BaSrMgZnN [Pmm2], 2 + 2 superlattice; HSE; ΔHf -0.2 eV/atom
TaMo3 [Fm-3m]; OFR2 (remark: doubtful: it includes the strain energy of another functional's geometry); ΔHf -0.1 eV/atom
BaPt2Cu2Au [Cccm]; r²SCAN; ΔHf -0.4 eV/atom
Ag2Zn2InGa [Pm]; MACE-MPA-0 (machine-learned potential) (remark: doubtful: it relaxed to a cell whose proportions differ from the given one's by over 8%); ΔHf 0.0 eV/atom
chalcopyrite magnesium silicon arsenide; r²SCAN+D4; ΔHf -0.4 eV/atom
Hg3ZnSeSTe2 [P3m1], 1:1 superlattice; MACE-MPA-0+D3(BJ) (machine-learned potential); ΔHf -0.2 eV/atom
Hf2ZrTaW4Si4 [Amm2], 1:1 superlattice; GGA-PBEsol; ΔHf -0.5 eV/atom
chromium phosphide [P6_3/mmc]; MACE-MPA-0 (machine-learned potential); ΔHf -0.5 eV/atom; vs experiment: CrP (Pnma): formation enthalpy = -124 kJ/mol (give or take 0.044, at 298 K, by chemical transport)